First-principles data

[DFT-PBEsol] trigonal Y₃TlZn₂ [#164]: mean atomic volume = 23.4 Å³ per atom
[PBE+D3] CdAs2 [I4122]: mean atomic volume = 25.4 Å³ per atom
[DFT-r2SCAN] fcc copper: mean atomic volume = 11.4 Å³ per atom; vs measured: volume 11.60 Å³/atom (diffraction)
[Stillinger-Weber (force field)] wurtzite CdS [P63mc], at 3 GPa: mean atomic volume = 23.7 Å³ per atom; vs measured: CdS (P63mc) at ambient pressure: volume 25.12 Å³/atom (diffraction)
[LAK] MgZnTe2 [P-4m2], -4.5% biaxial strain in the (001) plane: mean atomic volume = 30.9 Å³ per atom
[DFT-PBEsol] hexagonal AlHfC₂ [#187]: mean atomic volume = 13.1 Å³ per atom
[DFT-PBEsol] rock salt barium telluride [#225], ε_[110] = +0.75%, uniaxial: mean atomic volume = 42.1 Å³ per atom; vs measured: unstrained BaTe (Fm-3m): volume 42.62 Å³/atom (diffraction)
[PET-OMAD-S (machine-learned potential)] tetragonal HfNbC₂ [#123]: mean atomic volume = 11.6 Å³ per atom
[DFT-PBEsol] Be [P63/mmc], +1.2% uniaxial strain along [0001]: mean atomic volume = 7.9 Å³ per atom; vs measured: unstrained Be (P63/mmc): volume 8.11 Å³/atom (diffraction)
[PET-OMat-S+D3(BJ) (machine-learned potential)] Cu2O [Pn-3m], at 4 GPa: mean atomic volume = 12.3 Å³ per atom; vs measured: Cu2O (Pn-3m) at ambient pressure: volume 12.96 Å³/atom (diffraction)
[DFT-PBEsol] tetragonal InBN₂ [#115]: mean atomic volume = 9.9 Å³ per atom
[rigid-ion Morse (force field)] rhombohedral MgZnO₂ [#166], biaxially strained by +1.5% in the (0001) plane: mean atomic volume = 9.5 Å³ per atom